Simulation summary

crystal, space group, system, method, remark, result, experimental value
hexagonal gallium telluride, -, "two-dimensional (2D) nanosheet, 3-layer", PBE+D4, -, E_vac − E_CBM 4.18 eV, -
HfZrSe4, R-3m, "(11-20) surface, 5.0 Å film", DFT (PBE), -, surface formation energy -0.15 J m-2, -
B20 PtAl, -, -, PET-OMat-S (machine-learned potential), -, volume 14.8 A^3/atom, -
CsRbH₂, #166, "(112̄0) face, film thickness 10.7 Å", DFT (PBEsol), -, surface formation energy 0.24 J m-2, -
rhombohedral sodium niobate, #161, "lithium on the sodium site, substitution level 1/8", DFT-LDA, doubtful, substitutional energy -0.10 eV, -
Hf5ZrN6, C2/m, -, PET-OMAD-S (machine-learned potential), -, B_0 261 GPa, -
Pt₂Ni₃, #12, "(001) face, film thickness 12.6 Å", vdW-DF-cx, -, vacuum work function 4.48 eV, -
double perovskite Cs₂AgInF₆, -, "oxygen on the fluorine site, dopant: O, 8.33%", DFT (r2SCAN), -, total spin moment m_s of the cell 1 μB; max. atomic spin moment m_s 0.415 μB, -
BiSb3Se2Te4, Cm, "sheet, 1 layer", PBE+D3(BJ), -, calculated bandgap energy 0.70 eV, -
MgZnO₂, #156, -, hybrid DFT (HSE06), -, calculated largest energy gap near the Fermi level 3.171 eV; calculated energy gap between occupied and unoccupied states 3.171 eV, "MgZnO2 (alloy, P63mc): band gap 4.5 eV (film)"
Sn3Ge2Si, P3m1, -, PET-OMAD-S (machine-learned potential), -, B_0 52 GPa, -
Si₅C₃, #215, "neutral native carbon interstitial, 32-atom simulation cell, C-rich chemical potentials", PET-OMat-S (machine-learned potential), -, E_form 1.66 eV, -
IrCoNiCu, #25, -, PET-OMat-S (machine-learned potential), -, B_0 188 GPa, -
CrSi2, I4/mmm, "(110) surface, 8.7 Å film", DFT (PBE), doubtful, "near-Fermi-level density of states (DOS, window half-width ≈ 0.2 eV) 0.728 states/eV per atom", -
MnPd4Zn, P21/m, "(010) surface, 4.1 Å film", MACE-MPA-0 (machine-learned potential), not the ground state, surface formation energy 1.35 J m-2, -
rutile (titanium dioxide), -, "hafnium on the titanium site, substitution level 1/8", DFT (PBE), -, unit-cell parameter a 4.676 angstrom; unit-cell parameter c 3.001 angstrom; ⟨d⟩ from the doped site to its 6 NNs 2.075 angstrom; relative change in volume per atom 2.566 %, -